Simulation summary

crystal  space group  system  functional  average volume per atom [A^3/atom]  experiment
RuCoNi2Si8  Cm, No. 8  +1% uniaxial strain along [100]  DFT (PBEsol)  13.3  -
Pt2PdNiGe4  Pm, No. 6  at 6 GPa  WC  15.1  -
CeRuPO  P4/nmm  at 5 GPa  MACE-MPA-0 (machine-learned potential)  15.5  -
ordered GaP0.25As0.75  Pc, No. 7  +1% biaxial strain in the (010) plane  PW91  23.5  -
Hf3Zr3N4  Cm  -1% uniaxial strain along [001]  DFT (PBEsol)  13.8  -
ZrPtS4  P2/m, No. 10  -  PET-MAD-S 1.6+D3(BJ) (machine-learned potential)  20.7  -
rock-salt RbI  Fm-3m, No. 225  at 0.5 GPa  MS2  49.0  RbI (Fm-3m) at ambient pressure: volume = 49.47 Å³/atom (diffraction)
NiCu2  Fm-3m  -  DFT (PBEsol)  13.0  -
kesterite Cu2ZnSnSe4  -  +0.75% biaxial strain in the (001) plane  PET-OMAD-S+D3(BJ) (machine-learned potential)  22.0  unstrained Cu2ZnSnSe4 (I-42m): volume = 22.93 Å³/atom (diffraction)
K2AgF4  Cmmm, No. 65  -  DFT (PBE)  19.7  K2AgF4 (Cmce): volume = 17.95 Å³/atom (200 K, diffraction)
ordered In0.5GaAl0.5O3  Cm, No. 8  +2% uniaxial strain along [010]  DFT (PBEsol)  11.2  -
LuYAl2O6  R32, No. 155  -1% biaxial strain in the (0001) plane  DFT (PBE)  10.1  -
Ga2AlPAs2  P3m1  -1.5% biaxial strain in the (11-20) plane  r2SCAN meta-GGA  21.5  -
Ag5PS4Cl2  Amm2  -0.8% biaxial strain in the (010) plane  PET-OMat-S (machine-learned potential)  22.0  unstrained Ag5PS4Cl2 (Amm2): volume = 21.53 Å³/atom (diffraction)
rock-salt CsI  -  +3% biaxial strain in the (001) plane  MACE-MPA-0 (machine-learned potential)  60.8  unstrained CsI (Pm-3m): volume = 47.62 Å³/atom (diffraction)
NbWO5  I4mm, No. 107  -  PET-MAD-S 1.6 (machine-learned potential)  18.3  -